Task: estimate the HSE06 result for Cu$_{2}$In$_{2}$Mo$_{9}$Se$_{11}$ (C2/c).
Answer: magnetic moment 0.00 μB/atom

Task: estimate the perturbation theory (r2SCAN) result for BiRuTe (P2$_{1}$/c) (temperature: 600, bands: hse06, carriers: holes, doping: 19).
Answer: electronic permittivity, as AMSET was given it 25.3

Task: estimate the r²SCAN result for a Ca$_{6}$Sn$_{2}$NF(110) slab (Fm$\bar{3}$m).
Answer: surface energy 0.91 J/m2

Q: What does r2SCAN+rVV10 give for CsGeCl$_{3}$ (caesium germanium chloride) (I$\bar{4}$3m)?
A: The density is 3.37 g/cm³, the energy above competing phases is -14 meV/atom and the cohesive energy is 3.35 eV/atom.
In experiments on CsGeCl3 (hexagonal), the density is 3.15 g/cm³ (298 K).

Q: What does phonons at Γ and the response to a field (r2SCAN+rVV10) give for Cs$_{2}$NaPt$_{3}$IrTe$_{6}$ (R$\bar{3}$m) (temperature: 300, bands: hse06, carriers: holes, doping: 19)?
A: The static permittivity, as AMSET was given it is 12.0 and the polar phonon's effective energy is 12 meV.

Q: What does r2SCAN+rVV10 give for IrTe$_{3}$ (P2$_{1}$/c)?
A: The shear modulus is 21 GPa and the Young's modulus is 54 GPa.

Q: What does PBEsol give for MgTi2C (P63/mmc)?
A: The shear modulus is 32 GPa and the Young's modulus is 88 GPa.

Q: What does HSE06 give for BaMnO$_{3}$ (barium manganite) (Pnma)?
A: The volume is 13.8 Å³/atom.
Experiment gives BaMnO3 (P63/mmc) a volume of 13.03 Å³/atom (diffraction).

Task: estimate the PBEsol result for KNb3O6F3 (C2).
Answer: formation energy -2.83 eV/atom

Task: estimate the r2SCAN with the gap of HSE06, with independent particles result for Zr$_{2}$TiIr$_{3}$Bi$_{3}$ (I$\bar{4}$m2).
Answer: film's extinction coefficient k at 365 nm 2.95 and film's refractive index n at 365 nm 3.82

Q: What does HSE06 give for ordered Ga$_{0.25}$Al$_{0.75}$N (P$\bar{4}$m2)?
A: The formation energy is -1.25 eV/atom.

Q: What does r²SCAN give for Ir2ZnSn2 (P-4c2)?
A: The density is 12.70 g/cm³, the energy above competing phases is 99 meV/atom, the cohesive energy is 4.60 eV/atom and the states at Fermi level is 0.128 per eV per atom.

Task: estimate the r²SCAN result for ZrCuSiAs-type LaMnAsO (P4/nmm).
Answer: bulk modulus 73 GPa

Task: estimate the r2SCANh result for NaGaSe2 (I-42d).
Answer: magnetic moment 0.00 μB/atom

Q: What does r²SCAN give for Ca$_{3}$Al$_{2}$Si$_{2}$Te$_{2}$ (R$\bar{3}$m) (temperature: 300) (remark: without scattering by electrons)?
A: The lattice thermal conductivity in its best direction at 300 K by the Boltzmann equation in r2SCAN is 6.12 W/(m K), the mean lattice thermal conductivity with one isotope of each element at 300 K by the Boltzmann equation in r2SCAN is 5.31 W/(m K), the lattice thermal conductivity along a at 300 K by the Boltzmann equation in r2SCAN is 6.12 W/(m K), the lattice thermal conductivity along b at 300 K by the Boltzmann equation in r2SCAN is 6.12 W/(m K) and the lattice thermal conductivity along c at 300 K by the Boltzmann equation in r2SCAN is 3.26 W/(m K).

Task: estimate the r2SCAN+rVV10 result for KVO$_{3}$ (potassium metavanadate) (C2/c).
Answer: formation energy -2.53 eV/atom
As measured, KVO3 (orthorhombic, Pbcm) has a formation enthalpy of -1170 kJ/mol.

Task: estimate the r2SCAN+rVV10 result for Ba$_{2}$InO (Cmcm).
Answer: theoretical band gap 0.00 eV

Task: estimate the r²SCAN result for AgMnSe$_{2}$ (R3m).
Answer: largest atomic moment 3.98 μB, magnetisation 0.53 T, size of the spin polarisation at Fermi level 100 % and lead of parallel spins over the best other order 40.2 meV per magnetic atom

Task: estimate the r²SCAN result for PaTcGe (Pnma).
Answer: formation energy -0.54 eV/atom

Task: estimate the the Bethe-Salpeter equation (on r2SCAN's bands) result for SrO2 (C2/c) (gap: G0W0).
Answer: binding energy of the lowest singlet exciton by the Bethe-Salpeter equation 2.177 eV, separation of the lowest singlet from the first that isn't dark 0.000 meV and height of the lowest singlet exciton above the lowest triplet 1084.1 meV

Q: What does PBEsol give for La$_{7}$Mg$_{2}$N$_{8}$ (P$\bar{3}$m1)?
A: The density is 6.51 g/cm³, the energy above competing phases is 3 meV/atom and the states at Fermi level is 0.18 per eV per atom.

Q: What does Boltzmann equation in PET-MAD, on a structure that the potential relaxed and DFT didn't give for ZnGeN$_{2}$ (zinc germanium nitride) (Pmc2$_{1}$) (temperature: 300)?
A: The share of the lattice thermal conductivity that is tunnelling between modes at 300 K by the Boltzmann equation in a learned potential is 0.16 %, the share of the heat-carrying phonons' scattering that is by four-phonon collisions at 300 K by the Boltzmann equation in a learned potential is 3.9 %, the free path beyond which half of the heat is carried at 300 K by the Boltzmann equation in a learned potential is 441.1 nm, the lattice thermal conductivity along a at 300 K by the Boltzmann equation in a learned potential is 83.28 W/(m K), the lattice thermal conductivity along b at 300 K by the Boltzmann equation in a learned potential is 66.90 W/(m K) and the lattice thermal conductivity along c at 300 K by the Boltzmann equation in a learned potential is 75.93 W/(m K).

Q: What does r2SCAN+rVV10 give for K$_{11}$Bi$_{5}$O$_{11}$ (Cm)?
A: The theoretical least direct gap is 0.61 eV.

Task: estimate the the Bethe-Salpeter equation for an X-ray absorption spectrum (on r2SCAN's bands) result for Mg$_{2}$Hf$_{2}$OHF$_{13}$ (P1).
Answer: cross-section at the first peak of the O K edge by the Bethe-Salpeter equation 7.13 Mb

Q: What does isotropic Eliashberg theory in r2SCAN give for RbKBaCu (P-3m1) (spin-orbit: if heavy)?
A: The superconducting temperature by isotropic Eliashberg theory in r2SCAN, with any correction for spin-orbit coupling is 0.0 K.

Task: estimate the r2SCAN+rVV10 result for TiP$_{2}$O$_{7}$ (titanium(IV) pyrophosphate) (Fdd2).
Answer: shear modulus 44 GPa and Young's modulus 105 GPa

Task: estimate the r2SCAN+rVV10 result for TlPF$_{6}$ (thallium(I) hexafluorophosphate) (R$\bar{3}$).
Answer: formation energy -2.74 eV/atom

Q: What does Meep, on r2SCAN with the gap of HSE06 give for ScInMoO$_{6}$ (Pbcn) (gap: HSE06, wavelength: 248, period: 100, width: 30, height: 150)?
A: The wire-grid extinction ratio at 248 nm is 39.3 dB and the wire-grid transmittance at 248 nm is 43 %.

Q: What does HSE06+D3 give for IOF$_{5}$ (I4)?
A: The theoretical least direct gap is 4.74 eV, the density is 3.32 g/cm³ and the energy above competing phases is 180 meV/atom.

Task: estimate the isotropic Eliashberg theory in r2SCAN result for V$_{3}$Mo$_{3}$C$_{5}$ (Cm) (spin-orbit: if heavy).
Answer: superconducting temperature by isotropic Eliashberg theory 2.3 K

Q: What does r²SCAN give for ThBeSi (P6$_{3}$/mmc)?
A: The rise of the highest Raman-active line for 1% of linear compression is 24.0 cm⁻¹.

Task: estimate the r2SCAN, for the best-conducting or the mean polarisation result for YSc2ON2 (P3m1).
Answer: photon energy at which transitions between bands give an ε2 of 1 for the best-conducting or the mean polarisation 0.40 eV and energy of the lowest plasmon for the best-conducting or the mean polarisation 2.14 eV